Calculated properties

Within rev-vdW-DF2, ScGe2SbSe5 (space group P3m1) is found to have an average volume per atom of 24.1 Å³ per atom.
Within rigid-ion Morse (force field), ordered Mg0.5Zn0.5O (space group Pmn21) is found to have an average volume per atom of 11.8 Å³ per atom.
Cu2FeSiTe4 (space group Fmm2) was studied in PBE0, where its magnetic moment equals 0.00 μ_B/atom.
Nb3MoS8 (space group P-6m2) was studied in vdW-DF-cx (remark: doubtful), where its density of states within about 0.4 eV of the Fermi energy equals 0.533 states/eV per atom.
CoPd2Au2Cu (space group Pm) (-2% (001) biaxial strain) was studied in DFT-PBEsol, where its density of states within about 0.2 eV of the Fermi energy equals 0.964 states/eV per atom, its spin polarization near EF equals -61.77 % and its largest single-site spin moment (m_max) equals 1.961 μ_B.
CrMoC2 (space group R-3m) was studied in SevenNet-l3i5 (machine-learned potential), where its polycrystalline shear modulus in the Voigt-Reuss-Hill approximation equals 94.40 GPa, its VRH Young's modulus equals 258.1 GPa, its second-order elastic constant C11 equals 462.9 GPa, its second-order elastic constant C12 equals 263.2 GPa, its second-order elastic constant C13 equals 273.5 GPa and its second-order elastic constant C33 equals 379.7 GPa.
spinel cadmium indate (+1.6% (001) biaxial strain) was studied in DFT-PBE, where its mass per unit volume equals 6.567 g/cm^3, its average nearest-neighbor distance equals 2.210 Å, its minimum first-shell distance around O equals 2.204 Å, its distance from O to its farthest first-shell neighbor equals 2.245 Å and its strain perpendicular to the (001) plane equals -2.085 %. In the lab, unstrained CdIn2O4 (spinel, Fd-3m) shows a density of 6.92 g/cm³ (powder).
titanium orthosilicate (TiSiO4) (space group I41md) was studied in DFT-PBEsol, where its minimum optical phonon frequency ω_min at the Γ point (imaginary modes negative) equals -77.27 cm⁻¹.
Within DFT (LDA), ordered Ta0.375Nb0.625 (space group Pmmm) is found to have a density of states within about 0.2 eV of the Fermi energy of 1.477 states/eV per atom.
Within MACE-MPA-0 (machine-learned potential), Fe2Co3Ni3 (space group P4mm) (remark: without LO-TO splitting) is found to have a highest optical phonon frequency at Γ of 247 cm⁻¹.
WSiC2 (space group P3m1) (-1.5% uniaxial strain along [11-20], other dimensions held) was studied in MACE-MPA-0 (machine-learned potential), where its energy relative to the unstrained structure equals 2.858 meV atom⁻¹ and its σ_uniaxial (tensile > 0) equals -5.530 GPa.
Within SevenNet-l3i5 (machine-learned potential), orthorhombic magnesium germanium nitride (space group Pna21) (-1.5% axial strain in the [001] direction) is found to have an average volume per atom of 12.0 Å³ per atom.
4H-zinc selenide (+2.4% (0001) biaxial strain) was studied in Stillinger-Weber (force field), where its energy relative to the unstrained structure equals 9.706 meV atom⁻¹ and its average in-plane stress (tensile positive) equals 2.914 GPa.
CdHgPBr (space group Pmm2) (at 4 GPa) was studied in vdW-DF-cx, where its average electron effective mass equals 0.15 m_0.
AuSn3 (space group Pm-3m) was studied in PBEsol+D3 (remark: doubtful), where its density of states within about 0.2 eV of the Fermi energy equals 0.285 states/eV per atom and its ⟨vF⟩ equals 11.42 10⁵ m/s.
cesium peroxide (CsO) (space group Immm) (-1% (100) biaxial strain) was studied in HSE06@PBE, where its calculated smallest direct gap equals 3.512 eV.
Within TPSS, Ni3Ag3In2 (space group R3m) (at 3 GPa) is found to have a density of states within about 0.2 eV of the Fermi energy of 0.600 states/eV per atom.
Within PET-OMat-S (machine-learned potential), Ti3V3C2N4 (space group C2/m) is found to have a polycrystalline shear modulus in the Voigt-Reuss-Hill approximation of 146.5 GPa, a VRH Young's modulus of 369.6 GPa, a ν_VRH of 0.261, a polycrystalline longitudinal sound velocity of 9.036 km s⁻¹, an isotropic aggregate VS of 5.136 km s⁻¹ and a Debye temperature from elastic wave velocities of 806.1 K.
ordered Sn0.25Ge0.25Si0.5O2 (space group Cmm2) (-1% (001) biaxial strain) was studied in optB86b-vdW, where its average electron effective mass equals 0.33 m_0.
Within DFT-r2SCAN, Sr2SnPbO6 (space group P4/mmm) (at 6 GPa) is found to have an average volume per atom of 13.7 Å³ per atom.
Within PET-OMAD-S+D3(BJ) (machine-learned potential), selenium (Se) (space group P3121) is found to have a polycrystalline shear modulus in the Voigt-Reuss-Hill approximation of 14.74 GPa, a VRH Young's modulus of 39.71 GPa and a ν_VRH of 0.347. When Se (P3121) is measured, the shear modulus is 9 GPa, the Young's modulus is 23.4 GPa (hexagonal, isotropic average of single-crystal elastic constants, ultrasonics) and the Poisson's ratio is 0.27 (from measured elastic constants, ultrasonic).
boron phosphide (BP) (space group R-3m) was studied in DFT-PBE, where its mass per unit volume equals 2.940 g/cm^3, its average nearest-neighbor distance equals 1.869 Å, its unit-cell edge length a equals 3.219 Å, its c lattice constant equals 15.77 Å and its B-site bond length averaged over the 4 nearest neighbours equals 1.916 Å. In the lab, BP (sphalerite, F-43m) shows a density of 2.97 g/cm³ (theoretical (X-ray) density).
ordered Hf0.5Zr0.5S2 (space group P-4m2) was studied in DFT-PBEsol, where its average volume per atom equals 19.9 Å³ per atom.
Within rSCAN, lanthanum niobate (LaNbO4) (space group P-4m2) is found to have a calculated band gap of 1.75 eV. When LaNbO4 (monoclinic fergusonite, C2/c) is measured, the band gap is 4.35 eV (powder, UV-vis diffuse reflectance).